| formula | space group | system | functional | remark | result | measured |
|---|---|---|---|---|---|---|
| La2MgNiO6 | R-3 | - | DFT (r2SCAN) | - | modulus of rigidity 76 GPa; E-modulus 198 GPa | - |
| TiV3W6Hg2 | P4/nmm | - | DFT (r2SCAN) | - | net spin moment 0.00 μ_B/atom | - |
| Mg2CdS3 | Cmc21 | Na_Mg | r2SCAN, against HSE06's band edges | - | defect acceptor level above the valence band edge 1.07 eV; depth of the defect's deepest level from the nearer band edge 1.07 eV; defect emission peak energy 2.10 eV; classical capture barrier 2.12 eV | - |
| K3VSe4 | Pnma | element: V | r2SCAN+U (U by linear response) | - | DFT+U electronic band gap (r2SCAN functional, own Hubbard U, V omitted) 1.81 eV | - |
| Na8HfO6 (0001) | R-3 | - | DFT (r2SCAN) | on (0001), C next to Na, H to Na and O | dissociative adsorption barrier of gas-phase CH4 (r2SCAN) 0.36 eV; r2SCAN CH4* dissociation barrier 0.45 eV; r²SCAN transition state energy for dissociative chemisorption of CH4 0.36 eV | - |
| SrCa2SnTe4 | Pmm2 | - | DFT (r2SCAN) | - | heat of formation -1.51 eV/atom | - |
| ScPtAl | Pnma | - | r2SCAN, from the Fermi surface | - | average plasma frequency ωp 3.74 eV | - |
| Rb2CeS3 | C2/m | - | hybrid DFT (HSE06) | - | theoretical Eg 2.22 eV | - |
| TaCo | Pm-3m | - | DFT (r2SCAN) | - | root-mean-square Fermi speed ⟨v_F²⟩^(1/2) 5.17 10⁵ m/s; plasma frequency ωp along a 3.66 eV; plasma energy along the b direction 3.66 eV; plasma frequency along the c axis 3.66 eV | - |
| Ba2Ca(O2)3 | C2/c | - | DFT (r2SCAN) | - | bulk modulus B 83 GPa | - |
| Ba4SrAu2O8 | I4/mmm | - | hybrid DFT (HSE06) | - | theoretical direct band gap 2.79 eV; theoretical band gap with SOC 2.83 eV | - |
| Cs3CaH5 | Immm | - | an estimate of Ce³⁺'s light (r2SCAN+U ΔSCF and a learned potential's force constants) | - | Ce(III) luminescence Stokes shift (est.) 0.32 eV; estimated FWHM of each of the two Ce³⁺ emission bands at 300 K 324 meV | - |
| Lu4SbAs3 | R-3m | - | r2SCAN+rVV10 | - | heat of formation -1.57 eV/atom | - |
| TiTa3S2 | P4/nmm | - | vdW-DF3-opt2 | - | net spin moment 0.00 μ_B/atom | - |
| sperrylite (platinum diarsenide) | - | - | DFT (r2SCAN) | - | heat of formation -0.60 eV/atom | formation enthalpy = -176 kJ/mol, or -0.607 eV per atom (give or take 0.051, at 298 K, from decomposition pressures by torsion effusion) |
| scandium oxyorthosilicate | P21/c | - | DFT (r2SCAN) | - | modulus of rigidity 71 GPa; E-modulus 179 GPa | - |